How well do first-principles methods describe Pu2Ni17 (P63/mmc)?

Volume
- calculated, DFT-r2SCAN: 12.29 Å³/atom
- expt.: 12.55 Å³/atom (diffraction)
- expt.: 12.56 Å³/atom (diffraction)

Density
- calculated, DFT-r2SCAN: 10.57 g/cm³
- expt.: 10.3 g/cm³ (Th2Ni17 type, X-ray)